HSE06 gives Sr₂Mg₂ZnCu₃Si₄ (Cm) a calculated E_gap of 0.0 eV.

HSE06 predicts that a neutral Pd-on-Ag antisite in PdAu9Ag2 (P4/mmm) (24-atom cell, from the pure elements) (remark: doubtful: it includes the strain energy of another functional's geometry) has an E_form of -0.3 eV.

PBEsol predicts that the (112̄0) facet of KGeO₆I (P312) (10.1 Å thin film) has a surface energy σ of 0.9 J/m².

TM gives the (110) surface of NiAgAl2 (P4/mmm) (6.1 Å film) a vacuum work function of 4.6 eV.

r2SCAN+D3(BJ)-ATM gives the neutral Ru(Nb) defect in NbRuGe (P6̄m2) (supercell of 36 atoms) an average DOS within approximately ±0.4 eV of the Fermi level of 0.492 states/eV per atom.

r²SCAN gives the (010) surface of TaVGe (Pnma) (5.1 Å film) a ⟨dNN⟩ of 2.528 angstrom, a geometric slab thickness excluding atomic radii of 3.817 angstrom and a min. internuclear distance of 2.457 angstrom.

r²SCAN gives N substituting for S in Cu3AsS4 (I-42m) (1 in 16) an average DOS within approximately ±0.4 eV of the Fermi level of 0.331 states/eV per atom.

SevenNet-0 (machine-learned potential) gives the neutral V(Sn) defect (site 1 of 2) in PbCdSn₂Te₄ (P2/m) (32-atom simulation cell, with respect to the elemental phases) an E_form of 0.5 eV.

r2SCAN+D3(BJ)-ATM predicts that the Cl(S) defect in CaCu₂GeS₄ (I4̄2m) (substitution level 1/16) (remark: doubtful: it includes the strain energy of another functional's geometry) has an energy of substitution of 0.6 eV.

r²SCAN gives the (110) facet of zincblende LiCl (15.4 Å thin film) a calculated direct gap Eg,dir of 6.628 eV. Experiment gives bulk LiCl (Fm-3m) a band gap of 9.4 eV.

r2SCAN+SOC predicts that the neutral V(Ta) defect in TaRhCu₂ (I4̄m2) (supercell of 36 atoms) has an average DOS within approximately ±0.4 eV of the Fermi level of 0.397 states/eV per atom.

r²SCAN predicts that a slab model of the (001) surface of Ti₃Zn₂O (around 8 Å in thickness, indices relative to the ordered structure's axes, outermost Ti exchanged for Cr) has an average DOS within approximately ±0.2 eV of the Fermi level of 0.628 states/eV per atom, a spin polarisation near the Fermi level of 2.17 % and a largest local spin magnetic moment μ_spin of 3.863 μ_B.